DFT (LDA) run on ordered NaMg0.5Cd0.5 (P63/mmc) finished: DOS within ~0.2 eV of EF = 0.503 states/eV per atom, VRH shear modulus G = 6.56 GPa, isotropic Young's modulus in the Voigt–Reuss–Hill (VRH) scheme = 17.90 GPa, stiffness matrix element C11 = 36.31 GPa, stiffness matrix element C12 = 24.18 GPa, stiffness matrix element C13 = 13.89 GPa
DFT-PBEsol run on MoReSe4, two-dimensional crystal finished: DOS within ~0.2 eV of EF = 0.468 states/eV per atom
PW91 run on ordered Ta0.25Nb0.75 (Fm-3m), +2% biaxial strain in the (001) plane finished: DOS within ~0.2 eV of EF = 1.473 states/eV per atom, mean carrier speed at the Fermi energy = 5.135 10⁵ m/s
LAK run on Zr2CN (R-3m), +1% biaxial strain in the (0001) plane, other dimensions held finished: DOS within ~0.2 eV of EF = 0.236 states/eV per atom, mean carrier speed at the Fermi energy = 8.650 10⁵ m/s
LAK run on La2FeAlO6 (P4/mmm) finished: DOS within ~0.2 eV of EF = 0.240 states/eV per atom, spin polarization near EF = -47.80 %
DFT-r2SCAN run on hcp nickel (P63/mmc) finished: DOS within ~0.2 eV of EF = 1.488 states/eV per atom, mean carrier speed at the Fermi energy = 2.771 10⁵ m/s, spin polarization near EF = -80.94 %, maximum atom-resolved spin moment = 0.813 Bohr magnetons [experiment: Ni (Fm-3m): ordered moment = 0.6 μB (for Ni, reduced to saturation at 0 K)]
optB88-vdW run on Ni4AuAgSn4 (Pm) finished: DOS within ~0.2 eV of EF = 0.412 states/eV per atom
DFT-r2SCAN run on ZrTi2N3 (P-3m1) finished: DOS within ~0.2 eV of EF = 0.353 states/eV per atom
LAK run on PbSnPBi (R3m) finished: DOS within ~0.2 eV of EF = 0.450 states/eV per atom, mean carrier speed at the Fermi energy = 7.234 10⁵ m/s
DFT-PBE run on IrCo2Ni (Pmm2) finished: DOS within ~0.2 eV of EF = 1.062 states/eV per atom, mean carrier speed at the Fermi energy = 2.607 10⁵ m/s, spin polarization near EF = -29.26 %, maximum atom-resolved spin moment = 1.889 Bohr magnetons
r2SCAN+rVV10 run on ordered W0.5Mo0.5Si2 (P4/mmm) finished: DOS within ~0.2 eV of EF = 0.069 states/eV per atom
DFT-PBE run on Pt6TiSi2 (P-6) finished: DOS within ~0.2 eV of EF = 0.225 states/eV per atom
DFT-PBE run on body-centered cubic aluminum finished: DOS within ~0.2 eV of EF = 0.422 states/eV per atom, mean carrier speed at the Fermi energy = 16.10 10⁵ m/s
DFT-PBE run on HfTiN (Pmn21), -1.2% biaxial strain in the (010) plane finished: DOS within ~0.2 eV of EF = 0.448 states/eV per atom
DFT-PBEsol run on Au4GeSiSb4 (Amm2), on the lattice of Au4PbSiSb4 (remark: doubtful) finished: DOS within ~0.2 eV of EF = 0.480 states/eV per atom
PBE+D3 run on LaAgGa3 (I-4m2) finished: DOS within ~0.2 eV of EF = 0.255 states/eV per atom
DFT-r2SCAN run on WTiO4 (Cmmm) finished: DOS within ~0.2 eV of EF = 0.617 states/eV per atom
DFT-PBEsol run on PtIn2 (Fm-3m) finished: DOS within ~0.2 eV of EF = 0.379 states/eV per atom, mean carrier speed at the Fermi energy = 11.38 10⁵ m/s
DFT-PBEsol run on KNa3In2Al2 (P-4m2), +0.5% uniaxial strain along [110] finished: DOS within ~0.2 eV of EF = 0.199 states/eV per atom, ΔE vs. the undeformed cell = 0.034 meV atom⁻¹, applied uniaxial stress (σ > 0 for tension) = 0.180 GPa
DFT-r2SCAN run on Ge (germanium) (P63/mmc) finished: DOS within ~0.2 eV of EF = 0.425 states/eV per atom
DFT-PBEsol run on rock salt yttrium monoselenide finished: DOS within ~0.2 eV of EF = 0.492 states/eV per atom, mean carrier speed at the Fermi energy = 8.498 10⁵ m/s
DFT-PBE run on fcc silver finished: DOS within ~0.2 eV of EF = 0.275 states/eV per atom, mean carrier speed at the Fermi energy = 13.95 10⁵ m/s, direction-averaged ωp = 8.986 eV, directionally averaged resistivity–mean free path product = 8.678 10⁻¹⁶ Ω m² [experiment: plasma energy = 9.1 eV (Drude model parameter)]
optB88-vdW run on VPtS4 (C2/m) finished: DOS within ~0.2 eV of EF = 0.363 states/eV per atom, spin polarization near EF = 75.12 %, maximum atom-resolved spin moment = 1.139 Bohr magnetons
DFT (LDA) run on KYCuO3 (Imm2) finished: DOS within ~0.2 eV of EF = 0.159 states/eV per atom
optB86b-vdW run on Sn2CSi (P21/m) finished: DOS within ~0.2 eV of EF = 0.083 states/eV per atom
DFT-PBEsol run on In2GaSb3 (P3m1) (remark: doubtful) finished: DOS within ~0.2 eV of EF = 0.030 states/eV per atom
r2SCAN+rVV10 run on MoAsI (R3m), +2% uniaxial strain along [1-100], other dimensions held finished: DOS within ~0.2 eV of EF = 0.222 states/eV per atom, mean carrier speed at the Fermi energy = 3.363 10⁵ m/s
DFT-PBEsol run on FeCoNi2 (Pmmm), -3% biaxial strain in the (001) plane, other dimensions held finished: DOS within ~0.2 eV of EF = 0.871 states/eV per atom, mean carrier speed at the Fermi energy = 2.789 10⁵ m/s, spin polarization near EF = -60.44 %, maximum atom-resolved spin moment = 2.519 Bohr magnetons, ΔE vs. the undeformed cell = 37.06 meV atom⁻¹, avg. in-plane stress (+ = tension) = -19.67 GPa
DFT-PBEsol run on Ti3Mo3Si4 (Amm2) finished: DOS within ~0.2 eV of EF = 0.753 states/eV per atom
DFT-PBEsol run on ZrVAl6 (P4/mmm), +0.75% shear strain between [110] and [001] finished: DOS within ~0.2 eV of EF = 0.633 states/eV per atom, spin polarization near EF = 31.52 %, maximum atom-resolved spin moment = 1.300 Bohr magnetons, ΔE vs. the undeformed cell = 0.243 meV atom⁻¹, shear stress τ = 0.653 GPa
DFT-PBEsol run on TiN (titanium nitride) (Fm-3m), on the lattice of HfN finished: DOS within ~0.2 eV of EF = 0.542 states/eV per atom, mean carrier speed at the Fermi energy = 5.829 10⁵ m/s, VRH shear modulus G = 101.7 GPa, isotropic Young's modulus in the Voigt–Reuss–Hill (VRH) scheme = 232.2 GPa, stiffness matrix element C11 = 199.3 GPa, stiffness matrix element C12 = 62.54 GPa [experiment: unstrained TiN (NaCl type, Fm-3m): Young's modulus = 390 GPa; unstrained TiN (cubic, Fm-3m): shear modulus = 192 GPa]
DFT-PBEsol run on CrFeCoCd (F-43m) (remark: doubtful) finished: DOS within ~0.2 eV of EF = 1.149 states/eV per atom, spin polarization near EF = 38.11 %